According to AM05, scheelite-type BaMoO4 (space group I41/a) has an aggregate shear modulus of 23.8 GPa, an E (polycrystalline average) of 62.7 GPa, a Poisson's ratio of a randomly oriented polycrystal of 0.318, a C11 of 90.5 GPa, a C12 of 49.3 GPa and a C13 of 40.5 GPa.

In experiments on Cs2AgBiCl6 (Fm-3m), the C11 is 42.8 GPa (single crystal, 293 K, Brillouin light scattering) and the C12 is 21.2 GPa (single crystal, 293 K, Brillouin light scattering). According to AM05, caesium silver bismuth chloride double perovskite (space group Fm-3m) has an aggregate shear modulus of 8.18 GPa, an E (polycrystalline average) of 22.1 GPa, a Poisson's ratio of a randomly oriented polycrystal of 0.353, a C11 of 36.4 GPa, a C12 of 19.4 GPa and a C13 of 19.4 GPa.

At the r2SCAN+D3 level, inyoite (CaB3O3(OH)5·4H2O) shows an aggregate shear modulus of 14.3 GPa, an E (polycrystalline average) of 37.5 GPa, a Poisson's ratio of a randomly oriented polycrystal of 0.312, a C11 of 58.7 GPa, a C12 of 17.9 GPa and a C13 of 23.6 GPa.

Measurements on MgB2 (P6/mmm) find a shear modulus of 115.6 GPa (polycrystal, 295 K, resonant ultrasound spectroscopy), a Young's modulus of 273.5 GPa (ceramic, resonant ultrasound spectroscopy) and a Poisson's ratio of 0.183 (ceramic, resonant ultrasound spectroscopy). At the hybrid DFT (HSE06) level, AlB2-type magnesium diboride (space group P6/mmm) shows an aggregate shear modulus of 127 GPa, an E (polycrystalline average) of 298 GPa, a Poisson's ratio of a randomly oriented polycrystal of 0.177, a C11 of 441 GPa, a C12 of 61.7 GPa and a C13 of 32.6 GPa.

Experiment gives CaF2 (Fm-3m) a shear modulus of 42.8 GPa (295.5 K, Hill average of single-crystal constants), a Young's modulus of 96 GPa, a Poisson's ratio of 0.29 (fluorite), a C11 of 164.2 GPa (298 K, adiabatic) and a C12 of 46.8 GPa. At the rVV10 level, CaF2 (space group Fm-3m) shows an aggregate shear modulus of 40.8 GPa, an E (polycrystalline average) of 106 GPa, a Poisson's ratio of a randomly oriented polycrystal of 0.297, a C11 of 164 GPa, a C12 of 48.2 GPa and a C13 of 48.2 GPa.

According to BLYP, C14 Laves phase TiCr2 has an aggregate shear modulus of 56.7 GPa, an E (polycrystalline average) of 154 GPa, a Poisson's ratio of a randomly oriented polycrystal of 0.359, a C11 of 278 GPa, a C12 of 134 GPa and a C13 of 139 GPa.

As measured, Mg(OH)2 (P-3m1) has a shear modulus of 35.8 GPa (Brillouin elastic constants), a C11 of 156.7 GPa (brucite, trigonal, single crystal, 300 K, Brillouin scattering), a C12 of 44.4 GPa (brucite (CdI2-type, trigonal), single crystal, 300 K, Brillouin spectroscopy) and a C13 of 12 GPa (brucite, trigonal, single crystal, 300 K, Brillouin scattering). At the PBE+D3 level, brucite (MDH) shows an aggregate shear modulus of 42.1 GPa, an E (polycrystalline average) of 101 GPa, a Poisson's ratio of a randomly oriented polycrystal of 0.199, a C11 of 164 GPa, a C12 of 46.1 GPa and a C13 of 14.2 GPa.

In the lab, CuI (F-43m) shows a C11 of 45.1 GPa (sphalerite) and a C12 of 30.7 GPa (sphalerite). According to RPBE, γ-CuI (space group F-43m) has an aggregate shear modulus of 14.0 GPa, an E (polycrystalline average) of 36.5 GPa, a Poisson's ratio of a randomly oriented polycrystal of 0.303, a C11 of 42.0 GPa, a C12 of 25.4 GPa and a C13 of 25.4 GPa.